| crystal | space group | case | functional | theoretical band-gap energy [eV] | expt. |
|---|---|---|---|---|---|
| 3R-MoS2 | R3m | freestanding sheet, thickness 1 layer | HSE06@PBE | 2.3 | - |
| orthorhombic BaI2 | Pnma | - | HSE06@PBE | 4.4 | - |
| triclinic HfTi2VO8 | P-1 | - | r²SCAN | 0.3 | - |
| IrTe2 | P-3m1 | (11-20) surface, 9.8 Å film | GGA-PBE | 0.0 | bulk IrTe2 (C2/m): band gap 0 eV (a metal, no gap) |
| tetragonal BaAl4 | I4/mmm | (100) face, slab thickness = 11.3 Å | r²SCAN | 0.0 | - |
| monoclinic ordered Sn0.5Ge0.5S0.75Te0.25 | Pm | - | HSE06@PBE | 0.8 | - |
| monoclinic GeCSi6 | Pm | - | GGA-PBE | 0.0 | - |
| orthorhombic Ta2O5 | Cmmm | (010) face, slab thickness = 13.1 Å | vdW-DF2 | 0.9 | bulk Ta2O5 (Amm2): band gap 4.0 eV (powder, diffuse reflectance) |
| trigonal In3PAs2 | P3m1 | - | HSE06+D3(BJ) | 0.5 | In3PAs2 (alloy, F-43m): band gap 0.7 eV (0 K, transmission edge and photoluminescence) |
| rhombohedral RuMo | R-3m | - | GGA-PBEsol | 0.0 | Mo0.5Ru0.5 (alloy): band gap 0 eV (a metal, no gap) |
| Rb2Cs2Se3S3 | Cm | (010) surface, 15.9 Å film | LDA | 0.8 | - |
| monoclinic MoSe2 | P21/m | freestanding sheet, 2 ML | vdW-DF | 0.0 | MoSe2 (phase not stated): optical gap 1.55 eV (monolayer, from photoluminescence, excitonic) |
| rhombohedral ordered In0.5Al0.5Sb | R3m | (11-20) face, slab thickness = 4.5 Å | GGA-PBE | 1.2 | - |
| orthorhombic ordered Sn0.5Ge0.25Si0.25N | Pma2 | - | PBE0@PBE | 1.9 | - |
| HfGe3Si2N8 | Pm | - | PBE0@PBE | 4.3 | - |
| ordered GaSe0.5S0.5 | - | freestanding sheet | HSE06 | 3.2 | - |
| O3-KCrS2 | - | - | GGA-PBEsol | 0.9 | - |
| orthorhombic GaPO4 | C2221 | (110) face, slab thickness = 9.9 Å | GGA-PBE | 4.0 | bulk GaPO4 (P3121): band gap 7.1 eV |
| orthorhombic GaB2As3 | Cmc21 | (110) face, slab thickness = 10.7 Å | GLLB-SC | 1.4 | - |
| Si | - | (001) face, 5.4 Å layer with hydrogen surface passivation | HSE06 | 2.8 | bulk Si (diamond cubic, Fd-3m): band gap 1.12 eV (300 K, absorptance spectroscopy with Tauc analysis) |
| hexagonal BN | P-6m2 | freestanding sheet, 4 ML | HSE06 | 5.7 | BN (P-6m2): optical gap 5.83 eV (film, 1 layer, UV-vis absorption) |
| monoclinic BiSb3Se2Te4 | Cm | freestanding sheet, 2 ML | HSE06 | 0.7 | - |
| NbMo | - | (010) thin film, around 9 Å thick, {110} surface in the parent cubic setting, substitutional Re on the outermost Mo sites | RPBE | 0.0 | - |
| InAs | Pa-3 | - | HSE06 | 0.0 | InAs (zincblende, F-43m): band gap 0.35 eV (300 K) |